Calculated properties

With GGA-PBEsol, we obtain for KLaTiO4 (space group P4/nmm) a lattice parameter a of 3.816 angstrom, a c of 13.41 angstrom, a volumetric mass density of 4.928 g cm⁻³ and a nearest-neighbor distance averaged over all atoms of 2.108 angstrom. When it is measured, a = 3.842, c = 13.47 Å (298 K, X-ray powder diffraction).